Within MACE-MPA-0 (machine-learned potential), HfWO5 in I4mm is found to have a volume per atom of 20.0 Å3/atom. Experimentally, Ba2BiTaO6 (R-3) has a band gap of 3.2 eV (film, 40 nm, optical absorption). Within PBE, Ba2BiTaO6 in Amm2 (Amm2 starting geometry) is found to have a calculated Eg of 0.48 eV. Within MACE-MPA-0+D3(BJ) (machine-learned potential), Ge7Si in P3m1 is found to have an E_form of 0.01 eV per atom. Within PBEsol, PbSiGe2 in Pmm2 (under uniaxial strain of +1.6% in the [100] direction) is found to have a unit-cell edge length a of 4.217 Å, a unit-cell parameter b of 4.182 Å, a c lattice constant of 5.946 Å, a density ρ of 6.026 g/cc, an average nearest-neighbour interatomic distance of 2.525 Å and a minimum first-shell distance around Si of 2.479 Å.